DFT results

When MgWO4 (P2/c) is measured, the optical gap is 4.17 eV (at an unstated temperature, by ultraviolet–visible spectroscopy, on a sample made by solid-state reaction).
Q: What does evGW0 give for huanzalaite (magnesium tungsten oxide)?
A: The theoretical band gap is 5.7 eV.

Task: estimate the DFT (r2SCAN) result for the (10-14) surface plane of CaMnO2 [R-3m, rhombohedral].
Answer: ionization potential 3.1 eV

Q: What does DFT (r2SCAN) give for Zr4InC3 [P63/mmc, hexagonal]?
A: The formation energy is -0.9 eV/atom.

Q: What does r²SCAN+rVV10 give for Fe7Co [Im-3m, cubic]?
A: The magnetic moment is 2.5 μB/atom.

Q: What does r²SCAN+rVV10 give for Tl4As2S5 [Cm, monoclinic]?
A: The formation energy is -0.3 eV/atom.

Q: What does PBEsol, with HSE06's band energies give for AgCd2InS4 [I-42m, tetragonal]?
A: The acoustic phonons' share of the electrons' resistance, to the nearest 5% is 5 %, the momentum relaxation time of electrons is 55 fs, the electron mobility from full matrix elements, along the best axis is 540 cm²/(V s), the size of the Seebeck coefficient with 10¹⁸ electrons per cm³, by that model is 230 μV/K, the electrons' density-of-states mass on HSE06's bands is 0.17 mₑ and the electron mobility in the basal plane, where the crystal is tetragonal, trigonal or hexagonal is 530 cm²/(V s).

Q: What does hybrid DFT (HSE06) give for BiInTe [P21/m, monoclinic]?
A: The magnetic moment is 0.0 μB/atom.

Task: estimate the G₀W₀@r²SCAN result for Ba3Ge2N2 [P21/m, monoclinic].
Answer: narrowing of the bands at the Fermi level by G0W0 from r2SCAN -4 %, occupied bandwidth by G0W0 from r2SCAN 3.77 eV and quasiparticle weight Z at the Fermi level by G0W0 from r2SCAN 0.65

In the lab, ZrGeTe (P4/nmm) shows a band gap of 0 eV (tetragonal ZrSiS-type (PbFCl-type), metallic, no gap).
Task: estimate the r²SCAN+rVV10 result for ZrGeTe [P4/nmm, tetragonal].
Answer: theoretical band gap 0.0 eV

Q: What does DFT (r2SCAN) give for niobium gallium carbide MAX phase?
A: The ratio of the second-greatest to the greatest of the three principal plasma energies is 1, the share of sunlight that a flat surface absorbs is 47 %, the transmittance of daylight through a film 200 nm thick is 0.00 %, the plasmonic quality −ε1/ε2 at 555 nm is 0.00, the reflectance at 555 nm is 48 % and the contrast of the reflectance between polarisations at 555 nm is 4 points.

In the lab, CaZn2As2 (P-3m1) shows a density of 5.06 g/cm³ (CaAl2Si2 type, X-ray density, X-ray diffraction).
Q: What does r²SCAN+rVV10 give for CaZn2As2 [P-3m1]?
A: The density is 5.19 g/cm³, the energy above competing phases is -95 meV/atom and the cohesive energy is 3.14 eV/atom.

Task: estimate the DFT (r2SCAN) result for LiCu2Se2 [P-4m2].
Answer: magnetic moment 0.0 μB/atom

Q: What does r²SCAN+rVV10 give for TaO(AsO4) [Pnma, orthorhombic]?
A: The density is 5.09 g/cm³, the energy above competing phases is 23 meV/atom and the cohesive energy is 5.90 eV/atom.

Q: What does DFT (r2SCAN) give for SrCaZn [P4/nmm, tetragonal]?
A: The phonon-limited resistivity at 300 K along the best direction in r2SCAN, with any correction for spin-orbit coupling is 25.13 μΩ cm.

Q: What does r²SCAN, from the Fermi surface give for B2 rhodium aluminide [Pm-3m, cubic]?
A: The mean plasma frequency is 5.06 eV.

Q: What does r²SCAN, for the best-conducting or the mean polarisation give for Nd4HgTe3 [Cmmm, orthorhombic] (remark: above a zero of ε1 at 0.99 eV that is too damped to count)?
A: The energy of the lowest plasmon for the best-conducting or the mean polarisation is 13.77 eV.